tantalum niobium gold carbide (Ta₇Nb₂Au₄C₆) (P2/m); PBEsol; modulus of rigidity: 100 GPa; modulus of elasticity in tension: 263 GPa
Ta₂Te₂O₁₁ (Pnma); r2SCAN; modulus of rigidity: 96 GPa; modulus of elasticity in tension: 228 GPa
LiSrCo₂₅Ni₁₅Al₄B₁₂ (R3m); r2SCAN; modulus of rigidity: 97 GPa; modulus of elasticity in tension: 252 GPa
Sr₉Lu₃ScGa₂O₁₈ (P3̄); r2SCAN; modulus of rigidity: 65 GPa; modulus of elasticity in tension: 164 GPa
SrLaSc₃RuSn₂ (Pnma); r2SCAN; modulus of rigidity: 24 GPa; modulus of elasticity in tension: 62 GPa
LaYO2 (Pnma); PBEsol; modulus of rigidity: 25 GPa; modulus of elasticity in tension: 70 GPa
Na₂Ge₂O₅ (P2₁/c); r2SCAN; modulus of rigidity: 27 GPa; modulus of elasticity in tension: 67 GPa
HfTi2Os (Fm-3m); r2SCAN; modulus of rigidity: 42 GPa; modulus of elasticity in tension: 115 GPa
intermetallic Pt₄CuBe₂ (I4/mmm); r2SCAN; modulus of rigidity: 80 GPa; modulus of elasticity in tension: 215 GPa
chromium oxide (Cr₃O₅) (Cmcm); r2SCAN+rVV10; modulus of rigidity: 97 GPa; modulus of elasticity in tension: 252 GPa
V5S6 (C2/m); r2SCAN; modulus of rigidity: 60 GPa; modulus of elasticity in tension: 147 GPa
LiY₂AsO₆ (P2₁/c); r2SCAN; modulus of rigidity: 81 GPa; modulus of elasticity in tension: 205 GPa
titanium molybdenum carbide (TiMo₃C₃) (Pmma); r2SCAN; modulus of rigidity: 187 GPa; modulus of elasticity in tension: 464 GPa
KNaTiGeO₅ (Cmme); r2SCAN; modulus of rigidity: 41 GPa; modulus of elasticity in tension: 106 GPa
Hg3Bi2Sb2 (R-3m); r2SCAN+D4; modulus of rigidity: 11 GPa; modulus of elasticity in tension: 30 GPa
CrGeO5 (Pc); r2SCAN+rVV10; modulus of rigidity: 37 GPa; modulus of elasticity in tension: 97 GPa
Ta₃SiB₄ (P6̄m2); r2SCAN; modulus of rigidity: 188 GPa; modulus of elasticity in tension: 459 GPa
intermetallic Ni₅RuPt₅Cu (Pmmm); r2SCAN; modulus of rigidity: 88 GPa; modulus of elasticity in tension: 235 GPa
lanthanum rhodium zinc silicide (LaRhZnSi₂) (I4̄m2); r2SCAN; modulus of rigidity: 62 GPa; modulus of elasticity in tension: 160 GPa
krutaite (CuSe₂); r2SCAN; modulus of rigidity: 29 GPa; modulus of elasticity in tension: 77 GPa
In₂(CN₂)₃ (R3̄c); r2SCAN; modulus of rigidity: 31 GPa; modulus of elasticity in tension: 82 GPa
indium tantalum oxide (InTaO₃) (Fd3̄m); r2SCAN; modulus of rigidity: 83 GPa; modulus of elasticity in tension: 209 GPa
Gd2O3 (R-3m); r2SCAN; modulus of rigidity: 33 GPa; modulus of elasticity in tension: 92 GPa [experimental value: Gd2O3 (C2/m): shear modulus 58.8 GPa (polycrystal, room-temperature moduli extrapolated linearly to zero porosity); Gd2O3 (phase not stated): Young's modulus 124 GPa (ceramic, containing about 2% Tb, sintered at 1500 C)]
Cs5Mo4AsO16 (P-1); r2SCAN; modulus of rigidity: 8 GPa; modulus of elasticity in tension: 22 GPa